## Ni3PdSi4 [Pm, no. 6]
GFN1-xTB (tight binding) results
remark: doubtful: it relaxed to a cell whose proportions differ from the given one's by over 8%
GH: 28.89 GPa
Young's modulus (Voigt–Reuss–Hill average): 79.18 GPa

## AlB2-type hafnium diboride, uniaxial strain ∥ [0001]: -1.6%
PBEsol results
average volume per atom: 9.6 A^3/atom
measured: unstrained HfB2 (P6/mmm): volume = 9.90 Å³/atom (diffraction)

## HfNbN2 [Cm], +2% biaxial strain in the (001) plane
r2SCAN results
maximum distance from N to its first-shell neighbors: 2.379 Å
perpendicular strain ε⊥ along the (001) normal: -1.373 %

## B2NP [P-6m2, no. 187]
rev-vdW-DF2 results
formation energy from the elements: 0.11 eV/atom

## Mn2ZnTe4 [Fd-3m, no. 227]
SCAN results
total magnetic moment per atom: 1.14 Bohr magnetons per atom

## gamma-lithium phosphate, (001) in-plane biaxial strain of -3%, no out-of-plane cell relaxation
PBEsol results
remark: doubtful
orientationally averaged effective hole mass (harmonic average): 3.313 m_0

## rhombohedral bismuth selenide [R-3m, no. 166], (0001) in-plane biaxial strain of +2%, no out-of-plane cell relaxation
optB88-vdW results
E_strained − E_unstrained: 7.503 meV/atom
half-trace of the in-plane stress tensor (compression negative): 1.884 GPa

## Sr2CuO2Br2 [I4/mmm]
PBE+D3(BJ) results
average volume per atom: 19.3 A^3/atom
measured: volume = 19.50 Å³/atom (diffraction)

## Ge2Si3 [C2/m, no. 12], -1.2% (001) biaxial strain
PET-OMAD-S (machine-learned potential) results
average volume per atom: 20.7 A^3/atom

## Li2O [Fm-3m], +2% biaxial strain in the (111) plane
LAK results
calculated bandgap: 5.85 eV
measured: unstrained Li2O (Fm-3m): band gap = 8.0 eV

## Mg2GeSiN4 [Pc, no. 7], uniaxial strain ∥ [100]: +0.75%
LDA results
average volume per atom: 11.0 A^3/atom

## indium oxybromide [Pmmn, no. 59], uniaxial strain ∥ [010]: +4.5%
PBE+D3(BJ) results
unit cell dimension a: 3.613 Å
lattice parameter b: 4.282 Å
c-axis length: 8.564 Å
density: 5.282 g/cm3
average nearest-neighbour interatomic distance: 2.377 Å
distance from indium to the closest atom in its first coordination shell: 2.225 Å
measured: InOBr (Pmmn): a = 3.611 Å (quoted from ICSD 24059, on the paper's own axes)

## WMoS2Se2 [P3m1], +1.5% biaxial strain in the (0001) plane
optB86b-vdW results
remark: doubtful
electron effective mass m*: 0.61 m_0

## yttrium niobate [P21, no. 4], (100) in-plane biaxial strain of -2.4%, no out-of-plane cell relaxation
PBEsol results
average nearest-neighbour interatomic distance: 2.020 Å
distance from niobium to the closest atom in its first coordination shell: 1.968 Å
maximum distance from Nb to its first-shell neighbors: 2.124 Å

## wurtzite AlP [P63mc], +2% biaxial strain in the (0001) plane
PBE results
remark: without LO-TO splitting
top zone-centre optical mode: 416 cm^-1

## rock-salt lithium hydride, -2% (001) biaxial strain
PBEsol results
average volume per atom: 7.6 A^3/atom
measured: unstrained LiH (Fm-3m): volume = 8.45 Å³/atom (diffraction)

## Ga5AsSb4 [Imm2, no. 44], uniaxial strain ∥ [100]: +0.75%
MACE-MPA-0 (machine-learned potential) results
E_strained − E_unstrained: 0.337 meV/atom
uniaxial stress (tension positive): 0.503 GPa

## Al3Ga3In2N8 [Pm, no. 6], (001) in-plane biaxial strain of -3%, no out-of-plane cell relaxation
mBJ results
electron effective mass m*: 0.32 m_0

## RuBiO3 [R3c, no. 161]
MACE-MPA-0 (machine-learned potential) results
GH: 36.32 GPa
Young's modulus (Voigt–Reuss–Hill average): 99.24 GPa
C11: 211.5 GPa
C12: 155.1 GPa
C13: 92.70 GPa
C33: 116.0 GPa

## HgSn2SeTe2 [P-3m1, no. 164]
WC results
N(E) within ~0.2 eV of EF: 0.380 states/eV per atom

## Al2Ga3InN6 [Cm, no. 8], -0.5% (001) biaxial strain
PBE results
average volume per atom: 12.0 A^3/atom

## SnWS2Se2 [P3m1]
rVV10 results
density: 6.414 g/cm3
average nearest-neighbour interatomic distance: 2.582 Å
unit cell dimension a: 3.614 Å
c-axis length: 12.01 Å
average distance from the W site to its 6 nearest neighbors: 2.560 Å

## ZrSSe [P3m1, no. 156]
LDA results
calculated direct gap Eg,dir: 1.118 eV

## Co3PtGeSi3 [Pm]
MACE-MPA-0 (machine-learned potential) results
lowest optical phonon frequency at Γ (imaginary shown as negative): 97.79 cm^-1